Experimentally, La2Zr2O7 (Fd-3m) has a = 10.805 Å (pyrochlore). r²SCAN+D3 gives La2Zr2O7 [Fd-3m] an a of 10.786 Å.

Experimentally, Tm2S3 (Ia-3) has a = 12.489 Å (diffraction). revPBE gives Tm2S3 [Ia-3] an a of 12.643 Å.

Measurements on TmAu (Pm-3m) find a = 3.52 Å (diffraction). PBE0 predicts that CsCl-type TmAu [Pm-3m] has an a of 3.537 Å.

When ZnAs (Pbca) is measured, a = 5.673, b = 7.275, c = 7.557 Å (300 K, diffraction, on the paper's own axes). revTPSS gives orthorhombic ZnAs an a of 5.633 Å, a unit-cell edge length b of 7.234 Å and a lattice parameter c of 7.492 Å.

RPBE predicts that BaV2O6·H2O [P2_12_12_1] (remark: it relaxed far from the starting structure) has an a of 7.606 Å, a unit-cell edge length b of 9.221 Å and a lattice parameter c of 11.010 Å.

As measured, ZrNi (Cmcm) has a = 3.268, c = 4.101 Å (on the paper's own axes). rev-vdW-DF2 predicts that CrB-type ZrNi has an a of 3.290 Å, a unit-cell edge length b of 9.928 Å and a lattice parameter c of 4.039 Å.

vdW-DF2 predicts that K2EuGeSe5 [P21/c] (remark: it relaxed far from the starting structure) has an a of 12.220 Å, a unit-cell edge length b of 10.293 Å, a lattice parameter c of 9.102 Å and a β of 89.39 deg.

Measurements on CoBr2 (P-3m1) find a = 3.728 Å (CdI2 type). optB88-vdW gives CoBr2 [P-3m1] an a of 3.730 Å and a lattice parameter c of 6.014 Å.